First-principles data

Task: estimate the DFT (PBEsol) result for trigonal BaMgAu2Ga2 in #164.
Answer: mean density of states in a window of roughly ±0.2 eV centred on EF 0.464 states/eV per atom, unscreened plasma energy averaged over polarisation directions 4.914 eV, in-plane Drude plasma frequency 5.952 eV, mean ρ0 × λ over crystal directions 15.24 10⁻¹⁶ Ω m² and ρ0λ within the basal plane 10.54 10⁻¹⁶ Ω m²

Task: estimate the r2SCAN-L result for tetragonal ZrRh2Pd in #123 (with the lattice vectors of TiRh2Pd).
Answer: mean density of states in a window of roughly ±0.2 eV centred on EF 0.889 states/eV per atom and average vF 3.922 10⁵ m/s

Task: estimate the SOGGA11 result for trigonal In2SnSTe2 in #156 (with the lattice vectors of In2GeSTe2) (remark: doubtful: it relaxed to a cell whose proportions differ from the given one's by over 8%).
Answer: mean density of states in a window of roughly ±0.2 eV centred on EF 0.462 states/eV per atom

Q: What does OFR2 give for tetragonal Mo3Ru2Cu in #123?
A: The mean density of states in a window of roughly ±0.2 eV centred on EF is 0.952 states/eV per atom.

Task: estimate the HSE06 hybrid DFT result for cubic Gd3AlC in #221 (-3.6% (001) biaxial strain).
Answer: mean density of states in a window of roughly ±0.2 eV centred on EF 0.281 states/eV per atom, near-EF spin polarization -4.54 %, maximum site-projected spin moment 7.041 μ_B, E(ε) − E(0) 39.63 meV per atom and average in-plane stress (tensile positive) -7.679 GPa

Q: What does MS2 give for hexagonal La2AuZnSi2 in #187?
A: The mean density of states in a window of roughly ±0.2 eV centred on EF is 0.810 states/eV per atom.

Task: estimate the r2SCAN+SOC result for orthorhombic Ti2CN in #58 (with the lattice vectors of Zr2CN).
Answer: mean density of states in a window of roughly ±0.2 eV centred on EF 0.413 states/eV per atom

Task: estimate the AM05 result for MoPt2-type VNi2 (-1.6% (010) biaxial strain).
Answer: mean density of states in a window of roughly ±0.2 eV centred on EF 0.841 states/eV per atom and average vF 3.638 10⁵ m/s

Task: estimate the AM05 result for monoclinic TiTa4Mo in #12 (-0.75% uniaxial strain parallel to [100]).
Answer: mean density of states in a window of roughly ±0.2 eV centred on EF 1.324 states/eV per atom

Task: estimate the mBEEF result for hexagonal Sr2Cu2SiGe in #187.
Answer: mean density of states in a window of roughly ±0.2 eV centred on EF 0.573 states/eV per atom

Q: What does AM05 give for cubic NbPtAg4 in #216?
A: The mean density of states in a window of roughly ±0.2 eV centred on EF is 0.699 states/eV per atom.

Q: What does HSE06 hybrid DFT give for orthorhombic TiTaAl4 in #38?
A: The mean density of states in a window of roughly ±0.2 eV centred on EF is 0.327 states/eV per atom.

Q: What does r2SCAN+SOC give for monoclinic Au3CuAg2 in #12 (+3% [010] uniaxial strain, lateral dimensions fixed)?
A: The mean density of states in a window of roughly ±0.2 eV centred on EF is 0.274 states/eV per atom.

Q: What does DFT-LDA give for trigonal ZrMoS2Te2 in #156?
A: The mean density of states in a window of roughly ±0.2 eV centred on EF is 0.541 states/eV per atom.

Q: What does WC give for cubic TaNbMoAu in #216?
A: The mean density of states in a window of roughly ±0.2 eV centred on EF is 0.840 states/eV per atom and the average vF is 3.745 10⁵ m/s.

Q: What does SCAN+rVV10 give for TaRhNi4 in F-43m (+1.5% biaxial strain in the (001) plane)?
A: The mean density of states in a window of roughly ±0.2 eV centred on EF is 1.046 states/eV per atom.

Q: What does vdW-DF2 give for tetragonal HfPtAu2 in #123 (remark: doubtful: it relaxed to a cell whose proportions differ from the given one's by over 8%)?
A: The mean density of states in a window of roughly ±0.2 eV centred on EF is 0.958 states/eV per atom, the average vF is 3.398 10⁵ m/s, the elastic modulus C11 is 151.6 GPa, the elastic modulus C12 is 158.2 GPa, the elastic modulus C13 is 100.6 GPa and the elastic modulus C33 is 120.2 GPa.

Q: What does vdW-DF-C09 give for tetragonal AlPt5P in #123?
A: The mean density of states in a window of roughly ±0.2 eV centred on EF is 0.141 states/eV per atom.

Task: estimate the HISS result for hexagonal Ba2ZnCuP2 in #187.
Answer: mean density of states in a window of roughly ±0.2 eV centred on EF 0.288 states/eV per atom, near-EF spin polarization 11.74 % and maximum site-projected spin moment 0.098 μ_B

Task: estimate the r2SCAN meta-GGA result for orthorhombic Ti3Pt2PdIn2Al in #38 (remark: doubtful: the average over energy may be far from the value at the Fermi level itself, and can even change the other way).
Answer: mean density of states in a window of roughly ±0.2 eV centred on EF 0.592 states/eV per atom

Q: What does r2SCAN-L give for trigonal Sc6Sn2O in #164?
A: The mean density of states in a window of roughly ±0.2 eV centred on EF is 1.218 states/eV per atom.

Q: What does HSE06 hybrid DFT give for orthorhombic iron monoboride in #63 (+2.4% equibiaxial strain in (001), other strain components zero) (remark: doubtful: the cells may be in different spin or electronic states, so their differences needn't come from the stated change)?
A: The mean density of states in a window of roughly ±0.2 eV centred on EF is 0.206 states/eV per atom, the near-EF spin polarization is -23.99 %, the maximum site-projected spin moment is 3.049 μ_B, the E(ε) − E(0) is 0.058 meV per atom and the average in-plane stress (tensile positive) is 5.856 GPa.
Experiment gives unstrained FeB (Pnma) an ordered moment of 1.1 μB (for Fe, 4 K, magnetisation).

Q: What does r2SCAN+SOC give for tetragonal LaRhAl5 in #123?
A: The mean density of states in a window of roughly ±0.2 eV centred on EF is 0.237 states/eV per atom.

Task: estimate the HISS result for tetragonal CaCuRuGe2 in #119.
Answer: mean density of states in a window of roughly ±0.2 eV centred on EF 0.451 states/eV per atom

Task: estimate the DFT-LDA result for tetragonal HfCo2Ag in #123.
Answer: mean density of states in a window of roughly ±0.2 eV centred on EF 0.949 states/eV per atom, average vF 1.923 10⁵ m/s, near-EF spin polarization -75.17 % and maximum site-projected spin moment 0.463 μ_B

Task: estimate the DFT-LDA result for Sc4AlGa3 in Cm (at 5 GPa).
Answer: mean density of states in a window of roughly ±0.2 eV centred on EF 1.014 states/eV per atom

Q: What does r2SCAN+rVV10 give for cubic MnPd2Pb in #225 (with the lattice vectors of MnPd2Sn)?
A: The mean density of states in a window of roughly ±0.2 eV centred on EF is 0.384 states/eV per atom, the average vF is 8.118 10⁵ m/s, the near-EF spin polarization is -6.89 % and the maximum site-projected spin moment is 4.264 μ_B.

Task: estimate the DFT-LDA result for tetragonal Mo2WAl in #123 (with the lattice vectors of Ti2WAl).
Answer: mean density of states in a window of roughly ±0.2 eV centred on EF 1.222 states/eV per atom and average vF 2.742 10⁵ m/s

Q: What does HSE06 hybrid DFT give for cubic La2NiZn in #225?
A: The mean density of states in a window of roughly ±0.2 eV centred on EF is 0.602 states/eV per atom and the average vF is 5.021 10⁵ m/s.

Task: estimate the DFT-LDA result for CrB-type yttrium monosilicide in #63.
Answer: mean density of states in a window of roughly ±0.2 eV centred on EF 0.521 states/eV per atom and average vF 4.365 10⁵ m/s

Task: estimate the r2SCAN+D3(BJ) result for tetragonal TiRh4Zn2Ge in #123.
Answer: mean density of states in a window of roughly ±0.2 eV centred on EF 0.278 states/eV per atom

Q: What does DFT (PBEsol) give for cubic MnSn in #198 (with the lattice vectors of MnGe)?
A: The mean density of states in a window of roughly ±0.2 eV centred on EF is 0.942 states/eV per atom, the near-EF spin polarization is 3.08 % and the maximum site-projected spin moment is 1.591 μ_B.